Calculated properties

At the GAM level, Li$_{3}$PO$_{4}$ in #121 shows a softest optical mode frequency at q = 0 (negative if unstable) of 237.8 1/cm, a direction-averaged optical dielectric constant of 2.478, a mean long-wavelength refractive index of 1.574 and a refractive index difference n$_{e}$ − n$_{o}$ of 0.006. When Li3PO4 (phase not stated) is measured, the refractive index is 1.55 (at 589 nm, least principal value). According to HSE03, MgCd$_{2}$ZnS$_{4}$ in #160 (remark: without LO-TO splitting) has a highest phonon wavenumber at q = 0 (without LO–TO splitting) of 374 1/cm. At the HSE06 level, Y2Ag2Se3S in Cm (at 2 GPa) shows a computed minimum vertical band gap of 2.604 eV. According to PET-OMat-S (machine-learned potential), Sr$_{2}$AuP in #166 has a softest optical mode frequency at q = 0 (negative if unstable) of 59.66 1/cm, an average κ$_{L}$ at 300 K of 1.134 W m⁻¹ K⁻¹, a lattice contribution to the thermal conductivity normal to the c axis at 300 K of 1.214 W m⁻¹ K⁻¹, a κ$_{L}$ along the c axis at 300 K of 0.972 W m⁻¹ K⁻¹ and a directionally averaged lattice thermal conductivity at 300 K without isotope scattering of 1.134 W m⁻¹ K⁻¹. According to PBE0, Mg$_{2}$Hg$_{2}$SSe$_{3}$ in #156 has a computed energy band gap of 1.69 eV. At the HSE06 level, Sn$_{2}$Si in #164 shows a computed energy band gap of 0.00 eV. According to PBEsol, SrRhSn in #129 (+1% uniaxial strain along [110]) has a D(E) averaged from about 0.2 eV below to about 0.2 eV above E$_{F}$ of 0.787 states/eV per atom, a strain energy of 0.852 meV per atom and a uniaxial stress (+ tensile, − compressive) of 0.789 GPa. At the PBEsol level, Na$_{2}$MgHfTe$_{4}$ in #10 shows a Hill shear modulus of 19.10 GPa, a polycrystalline Young's modulus (Hill) of 48.18 GPa, a ν$_{VRH}$ of 0.261, a longitudinal wave velocity of the polycrystalline aggregate of 3.248 km/s and a shear sound speed (polycrystalline) of 1.847 km/s. At the r2SCAN level, SrLuCuS$_{3}$ in #63 shows a V/N of 21.1 Å^3/atom. When it is measured, the volume is 21.15 Å³/atom (298 K, diffraction). According to r2SCAN, ScSbSe in #139 has a second-order elastic constant C$_{44}$ of 24.11 GPa, a ν$_{VRH}$ of 0.301, a longitudinal wave velocity of the polycrystalline aggregate of 4.536 km/s, a shear sound speed (polycrystalline) of 2.419 km/s and a Debye temperature Θ$_{D}$ from the average sound velocity of 282.3 K. At the MACE-MPA-0 (machine-learned potential) level, RbKLiBi in #11 shows a V/N of 39.1 Å^3/atom. At the HISS level, monoclinic HfMo$_{2}$O$_{8}$ in #15 (+3% uniaxial strain along [100]) shows a computed energy band gap of 5.25 eV.